DFT results

ordered HgSe0.8Te0.2 (I-4m2, no. 119) | optB88-vdW | volume: 32.4 Å³/atom
LaNi2PbSi (I4mm, no. 107) | PBE | volume: 19.5 Å³/atom
CoAuCu2Sn4 (P2/m, no. 10), biaxial ε∥ = -1%, (001) plane | MACE-MPA-0 (machine-learned potential) | energy relative to the unstrained cell: 1.474 meV/atom | mean in-plane stress, positive in tension: -1.197 GPa
BaHfSi3O9 (P-6c2), -0.8% biaxial strain in the (0001) plane | r2SCAN | volume: 14.0 Å³/atom; vs expt.: unstrained BaHfSi3O9 (P-6c2): volume = 14.20 Å³/atom (diffraction)
Mg6CoNi2 (P2, no. 3), biaxial ε∥ = +2%, (001) plane | PBE | density of states within about 0.4 eV of the Fermi level: 0.660 states/eV per atom | spin polarisation near the Fermi level: -27.54 % | largest spin moment on one atom: 1.090 μB
AuLi2AsTe4 (P-42m, no. 111) | PBEsol (remark: doubtful) | lattice constant c: 6.183 Å
ordered AlP0.4As0.6 (R3m, no. 160) | PBEsol | hole mass (harmonic mean over directions): 0.285 m_e | shear modulus (Hill average): 41.87 GPa | Young's modulus (Hill average): 106.5 GPa | elastic constant C11: 141.9 GPa | elastic constant C12: 50.14 GPa
In4GaAlP6 (P3m1, no. 156) | PBEsol | volume: 23.6 Å³/atom
zinc-blende Si0.5Ge0.5 | HSE06 | calculated smallest direct gap: 2.350 eV
V3S2 (R32, no. 155) | PET-OMat-S (machine-learned potential) | formation energy: -0.47 eV/atom
RuNi3Si8 (P4/mmm, no. 123) | PBE | volume: 13.8 Å³/atom
alpha-Sn | GFN1-xTB (tight binding) (remark: without LO-TO splitting) | highest zone-center phonon frequency: 214 cm-1; vs expt.: Sn (alpha (diamond cubic), Fd-3m): highest zone-centre phonon = 196.7 cm⁻¹ (film, 300 K, Raman mapping)
AgBSi (P63/mmc, no. 194) | r2SCAN | density of states within about 0.2 eV of the Fermi level: 0.140 states/eV per atom
fluorite-type CrH2 | SevenNet-l3i5 (machine-learned potential) (remark: not the ground state) | volume: 5.8 Å³/atom
Fe2Co3Ni3 (P4mm, no. 99) | PBE | net magnetic moment: 1.51 μB/atom
MnWO4 (Cmmm), spins alternating (110) planes | PBEsol | density of states within about 0.4 eV of the Fermi level: 0.331 states/eV per atom | largest spin moment on one atom: 3.626 μB | energy relative to the ferromagnetic start: -50.74 meV per Mn atom; vs expt.: MnWO4 (wolframite, monoclinic P2/c): ordered moment = 4.5 μB (for Mn, 9 K, neutron diffraction)
TaRuCoIn (P4mm, no. 99) | PBE | density: 12.02 g/cm³ | mean distance to the nearest neighbour: 2.676 Å | lattice constant a: 3.162 Å | lattice constant c: 6.296 Å | mean distance from the In site to its 14 nearest neighbours: 2.967 Å
SrAl2ZrO6 (R32, no. 155), under an applied pressure of 4 GPa | HSE06@PBE | calculated smallest direct gap: 5.608 eV
MoAl (R-3m, no. 166) | MACE-MPA-0 (machine-learned potential) | formation energy: -0.01 eV/atom
TiTa (Cmmm, no. 65) | PBEsol | volume: 17.0 Å³/atom
rock-salt BaTe, under uniaxial strain of +2.4% in the [001] direction | PBEsol | density: 5.146 g/cm³ | mean distance to the nearest neighbour: 3.466 Å | shortest distance from Te to its first shell of neighbours: 3.466 Å | longest distance from Te to its first shell of neighbours: 3.558 Å | mean transverse strain: -0.243 %; vs expt.: unstrained BaTe (Fm-3m): density = 5.13 g/cm³ (298 K)
Au4PbSnP4 (Amm2, no. 38), biaxial ε∥ = -2.25%, (001) plane | MACE-MPA-0 (machine-learned potential) | energy relative to the unstrained cell: 10.03 meV/atom | mean in-plane stress, positive in tension: -3.470 GPa
Cd2HgZnS4 (P3m1, no. 156), biaxial ε∥ = +1.6%, (0001) plane | PET-OMAD-S (machine-learned potential) | energy relative to the unstrained cell: 3.727 meV/atom | mean in-plane stress, positive in tension: 1.530 GPa
Nb3HfO8 (Cmmm, no. 65) | r2SCAN+rVV10 | density of states within about 0.4 eV of the Fermi level: 0.467 states/eV per atom
Zn2As2O7 (C2/m, no. 12), biaxial ε∥ = +1.5%, (100) plane | PET-OMat-S+D3(BJ) (machine-learned potential) | energy relative to the unstrained cell: 3.118 meV/atom | mean in-plane stress, positive in tension: 2.636 GPa
Ti2WVSi4 (Pmmm) | LDA | density of states within about 0.2 eV of the Fermi level: 0.559 states/eV per atom
BaCdAsF (P4/nmm, no. 129), uniaxial [001] strain of +3%, laterally clamped | PBE0@PBE | calculated smallest direct gap: 2.453 eV
ordered GaP0.25As0.75 (R3m, no. 160) | PBEsol | mean electron effective mass: 0.05 m_e; vs expt.: GaP0.25As0.75 (alloy, F-43m): electron mass = 0.15 m_e (5.7e+18 carriers per cm³, 300 K, n-type, reflectivity and Faraday rotation)
ScMn6Sn6 (P6/mmm, no. 191) | PBE | volume: 17.4 Å³/atom
Pt4GeSi3 (Pm) | revTPSS (remark: doubtful: it includes the strain energy of another functional's geometry) | formation energy: -0.65 eV/atom
Si4Ge3C (P-43m, no. 215), under uniaxial strain of -1.5% in the [111] direction | PBEsol | density of states at the Fermi level: 0.058 states/eV per atom
Co4NiSi10 (R-3m, no. 166) | LDA (remark: doubtful: it includes the strain energy of another functional's geometry) | formation energy: -0.60 eV/atom